DFT results

According to PET-MAD-S 1.6+D3(BJ) (machine-learned potential), GaAlN2 (space group P-4m2, no. 115) (at 5 GPa) has a V/N of 10.5 Å³ per atom.

According to PBEsol, Ir5Co3 (space group P4/mmm) has a V/N of 12.7 Å³ per atom.

At the HSE12 level, BaCd4La (space group F-43m, no. 216) shows a V/N of 28.4 Å³ per atom.

According to r²SCAN, BaSr3Mg2Sb4 (space group Cm, no. 8) has a V/N of 35.6 Å³ per atom.

According to r2SCAN+D3(BJ)-ATM, Nb2C (space group P-3m1) has a V/N of 14.0 Å³ per atom.

According to PBEsol, In2Al2N3As (space group C2) has a V/N of 15.1 Å³ per atom.

At the PBEsol level, PdAg (space group Fd-3m, no. 227) shows a V/N of 15.5 Å³ per atom.

According to PET-MAD-S 1.6 (machine-learned potential), RaGaO6I (space group P312, no. 149) has a V/N of 15.4 Å³ per atom.

At the optB86b-vdW level, ZrS (space group Cmcm, no. 63) shows a V/N of 17.5 Å³ per atom. Experiment gives ZrS (P4/nmm) a volume of 19.88 Å³/atom (diffraction).

According to r²SCAN, BaMgAu2 (space group R-3m) has a V/N of 27.0 Å³ per atom.

At the MACE-MPA-0 (machine-learned potential) level, Ni3PdCd8 (space group Pm-3m, no. 221) shows a V/N of 20.6 Å³ per atom.

At the rev-vdW-DF2 level, AgCuGa4 (space group P4/mmm) shows a V/N of 18.4 Å³ per atom.